Computed values

Bi3Cd2Ba2 (C2/m, no. 12) | r2SCAN+rVV10 | compression modulus 35 GPa
Cr2O5P (C2/c, no. 15) | r2SCAN+U | compression modulus 162 GPa
InTi3Se6 (Cm) | r2SCAN+rVV10 | compression modulus 30 GPa
AuGe2 (Pnnm, no. 58) | r2SCAN meta-GGA | compression modulus 84 GPa
AlGaCu2Te4 (I-4, no. 82) | r2SCAN meta-GGA | compression modulus 55 GPa
Cu2MgSiS4 (I-42m) | r2SCAN+rVV10 | compression modulus 84 GPa
Au2GeO3 (Cmc2_1, no. 36) | r2SCAN meta-GGA | compression modulus 40 GPa
V2B (I4/mcm) | r2SCAN meta-GGA | compression modulus 255 GPa
Ta4CoAs (P4/mcc) | r2SCAN+rVV10 | compression modulus 229 GPa
Sc2MgGa2 (P4/mbm) | r2SCAN meta-GGA | compression modulus 76 GPa
rhodium monotelluride (RhTe) (P6_3/mmc, no. 194) | r2SCAN+rVV10 | compression modulus 141 GPa
TiHf2O6 (P4_2/mnm, no. 136) | r2SCAN meta-GGA | compression modulus 229 GPa
AgReHf2 (P4/mmm, no. 123) | r2SCAN+rVV10 | compression modulus 160 GPa
ikunolite (Bi4S3) | r2SCAN+rVV10 | compression modulus 37 GPa
RhHf3O (Cmcm, no. 63) | r2SCAN meta-GGA | compression modulus 181 GPa
SrSe3 (Pc, no. 7) | r2SCAN+rVV10 | compression modulus 34 GPa
InAu8Ag2 (C2/m, no. 12) | r2SCAN meta-GGA | compression modulus 123 GPa
chalcopyrite-type zinc tin antimonide | r2SCAN meta-GGA | compression modulus 48 GPa [measured: bulk modulus 52.6 GPa (polycrystal, from pulse-echo speeds of sound extrapolated to zero porosity)]
PbOsSc2 (Fm-3m, no. 225) | r2SCAN meta-GGA | compression modulus 121 GPa
Zn2GeTe4 (I-42m) | r2SCAN+rVV10 | compression modulus 35 GPa
molybdenum(V) oxide (Mo2O5) (I-4, no. 82) | r2SCAN+U | compression modulus 144 GPa
Sc2C (R-3m) | r2SCAN meta-GGA | compression modulus 85 GPa
V3MgO9 (C2/c, no. 15) | r2SCAN+U | compression modulus 28 GPa
IrV2C (P6_3/mmc, no. 194) | r2SCAN meta-GGA | compression modulus 293 GPa